DFT results

LDA+SOC gives SrAuSi (space group P6_3/mmc) a density of electronic states g(E) within roughly 0.2 eV on either side of the Fermi level of 0.748 states/eV per atom.

PET-OMAD-S (machine-learned potential) gives Mg3Cu2Sn (space group P4/mmm) a bulk modulus B of 58 GPa.

r²SCAN predicts that Sr2IrSnN2 (space group Pmmm) has an enthalpy of formation of -0.6 eV atom⁻¹.

HSE06+D3 gives rhombohedral Se (space group R-3) a calculated energy gap of 2.4 eV. Measurements on it find a band gap of 1.9 eV (rhombohedral (Se6 rings)).

LDA predicts that BaZnO2 (space group R-3m) has a cell volume per atom of 21 A^3/atom. In experiments on BaZnO2 (P3121), the volume is 16.84 Å³/atom (diffraction).

SevenNet-0 (machine-learned potential) gives SiGe5 (space group Imm2) a cell volume per atom of 23 A^3/atom.

r2SCAN-L predicts that ScAu5 (space group P4/mmm) has a calculated energy gap of 0.0 eV.

HISS gives linzhiite (FeSi2) (biaxially strained by -2.4% in the (001) plane, cell otherwise fixed) a calculated energy gap of 0.0 eV. Experimentally, unstrained FeSi2 (β, Cmce) has a band gap of 0.85 eV (direct, approximate).